Simulation summary

[DFT-PBE] hexagonal diamond Si [P63/mmc], (11-20) surface, 5.7 Å film, hydrogen-capped: ionization potential = 5.23 eV
[AM05] cubic indium nitride, (110) face, film 16.1 angstroms in thickness: ionization potential = 5.12 eV
[DFT-PBEsol] LaYO₃ (lanthanum yttrium oxide) [P3m1, No. 156], (112̄0) face, film 5.7 angstroms in thickness: ionization potential = 3.89 eV
[PBE+D3] CaMgS2 [R-3m], (10-10) surface, 4.5 Å film: ionization potential = 5.07 eV
[DFT (LDA)] CuPt-type In₀.₅Ga₀.₅P, (112̄0) face, film 6.0 angstroms in thickness: ionization potential = 5.54 eV
[DFT-r2SCAN] ordered GaTe₀.₂₅Se₀.₇₅ [P2/m, No. 10], free-standing 2D crystal, 1 layer thick (remark: doubtful): ionization potential = 5.66 eV
[DFT (LDA)] BaTe (barium telluride), film with its surfaces parallel to the (110) planes, ~10 Å thick, outermost Ba replaced by Sr: ionization potential = 4.53 eV
[PBE+D3(BJ)] 3R-MoS2 [R3m], sheet, 4 layers (remark: doubtful): ionization potential = 5.06 eV; vs experiment: MoS2 (2H monolayer, P63/mmc): ionisation energy 6.02 eV (monolayer, UPS)
[DFT-r2SCAN] monoclinic indium germanate, (110) face, film 5.2 angstroms in thickness: ionization potential = 7.76 eV
[HSE06@PBE] GaAs (gallium arsenide), film with its surfaces parallel to the (110) planes, thickness t ≈ 10 Å: ionization potential = 5.31 eV
[DFT-PBE] zinc-blende InP [F-43m], (110) surface, 4.2 Å film: ionization potential = 5.41 eV; vs experiment: ionisation energy 5.69 eV ((110) face, photothreshold)
[DFT-PBE] GeSb2Te4 [R-3m], (0001) surface, 12.9 Å film: ionization potential = 4.20 eV
[optB88-vdW] wurtzite magnesium selenide, (112̄0) face, film 8.4 angstroms in thickness: ionization potential = 6.56 eV
[HSE06@PBE] BiSb3Se2Te4 [Cm], sheet, 2 layers (remark: doubtful): ionization potential = 4.86 eV
[DFT (LDA)] BN [P-6m2], sheet, 2 layers (remark: doubtful): ionization potential = 6.14 eV
[optB86b-vdW] BiSbSe₃ [R3m, No. 160], free-standing 2D crystal, 3-layer (remark: doubtful): ionization potential = 5.51 eV
[DFT (LDA)] wurtzite gallium nitride [P6₃mc, No. 186], (101̄0) face, film 11.0 angstroms in thickness: ionization potential = 6.04 eV; vs experiment: GaN (P63mc): ionisation energy 7.5 eV (p-type; sum of electron affinity and band gap)
[HSE06@PBE] ordered AlP₀.₅As₀.₅ [R3m, No. 160], (112̄0) face, film 11.8 angstroms in thickness: ionization potential = 5.92 eV
[DFT (LDA)] ordered AlP₀.₆As₀.₄ [Imm2, No. 44], (100) face, film 7.9 angstroms in thickness: ionization potential = 5.67 eV
[PBE0@PBE] Mg₃P₂ (magnesium phosphide) [P3̄m1, No. 164], (112̄0) face, film 6.2 angstroms in thickness: ionization potential = 5.38 eV
[DFT (LDA)] As2S3, sheet: ionization potential = 5.72 eV
[r²SCAN+D3(BJ)] Bi₂Te₃ (bismuth telluride) [R3̄m, No. 166], free-standing 2D crystal, 1 layer thick: ionization potential = 5.59 eV; vs experiment: Bi2Te3 (R-3m): ionisation energy 5.3 eV (photoemission threshold)
[DFT-PBE] KF [Fm-3m], (001) surface, 10.8 Å film: ionization potential = 5.96 eV; vs experiment: KF (Fm-3m): ionisation energy 10.44 eV (photoelectric threshold)
[HSE06@PBE] Cd₂PCl, film with its surfaces parallel to the (112̄0) planes, around 9 Å in thickness, indices relative to the ordered structure's axes, outermost P exchanged for Sb: ionization potential = 5.43 eV